Simulation summary

When unstrained TiO2 (P42/mnm) is measured, the volume is 10.39 Å³/atom (300 K, diffraction). Calculations on rutile TiO2 (P42/mnm) (+0.5% biaxial strain in the (001) plane) with GFN1-xTB (tight binding) yield a cell volume per atom of 9.3 Å³ per atom.
With PET-OMat-S (machine-learned potential), we obtain for MoSnS4 (Cmmm, #65) an E_form of -0.27 eV/atom.
With PBEsol+D3, we obtain for ordered GaP0.5As0.25Sb0.25 (R3m, #160) a computed energy gap of 0.00 eV.
Calculations on SnSi5C6 (Cm, #8) (-3.6% biaxial strain parallel to (001)) with MACE-MPA-0 (machine-learned potential) yield a cell volume per atom of 10.9 Å³ per atom.
With rSCAN, we obtain for a freestanding sheet of ordered SnS1.5Se0.5 (biaxially strained in plane by +1%) (remark: doubtful) an electron affinity (EA) of 5.23 eV.
Calculations on Co2Ni3Cu2 (Cm) (+0.8% uniaxial strain along [001]) with GGA-PBEsol yield a lattice constant a of 8.182 angstrom, a lattice parameter b of 2.452 angstrom, a unit-cell parameter c of 7.486 angstrom, a volumetric mass density of 9.362 g/cc, an average nearest-neighbor distance ⟨dNN⟩ of 2.432 angstrom and a shortest Cu–neighbor distance in the first coordination shell of 2.445 angstrom.
Calculations on ordered Cd0.5Hg0.5S0.5Te0.5 (P3m1, #156) with r2SCAN meta-GGA yield a cell volume per atom of 30.6 Å³ per atom.
With LAK, we obtain for HfMoS5 (I4mm, #107) (under an applied pressure of 3 GPa) a DOS near EF (about ±0.2 eV) of 0.480 states/eV per atom.
Experimentally, LiTaO3 (R3c) has a volume of 10.56 Å³/atom (diffraction). With DFT-LDA, we obtain for LiTaO3 (Amm2, #38) a cell volume per atom of 11.9 Å³ per atom.
Calculations on Ba5Ta2V2O15 (P-3m1, #164) with PBE+U yield an E_form of -3.12 eV/atom.
Calculations on LuNi2B2Ge (I4/mmm, #139) with GGA-PBEsol (remark: doubtful) yield an average nearest-neighbor distance at the 2-coordinate Ge site of 2.052 angstrom.
With DFT-LDA, we obtain for CsPbFBr2 (P4/mmm, #123) a lowest Γ-point phonon frequency excluding acoustic modes (imaginary reported as negative) of -63.90 cm⁻¹.
When LiMnO2 (orthorhombic, Pmmn) is measured, the density is 4.2 g/cm³. With GGA-PBE, we obtain for LiMnO2 (P-1, #2) a volumetric mass density of 4.117 g/cc, an average nearest-neighbor distance ⟨dNN⟩ of 1.958 angstrom, a lattice constant a of 2.799 angstrom, a lattice parameter b of 3.104 angstrom, a unit-cell parameter c of 5.070 angstrom and an average nearest-neighbor distance at the 6-coordinate Li site of 2.169 angstrom.
Calculations on AlTaN2O (Fmmm) with optB88-vdW (remark: doubtful) yield a DOS near EF (about ±0.2 eV) of 0.041 states/eV per atom.
When BP (F-43m) is measured, the smallest direct gap is 4.25 eV (film, photo- and electroreflectance). Calculations on zinc-blende BP (F-43m, #216) (ε_[111] = -1.5%, uniaxial) with PBE+D3(BJ) yield a computed Eg (direct) of 3.259 eV.
With GGA-PBEsol, we obtain for TaWN2 (P-6m2, #187) a DOS near EF (about ±0.2 eV) of 0.398 states/eV per atom and an avg. Fermi velocity vF of 5.826 10⁵ m/s.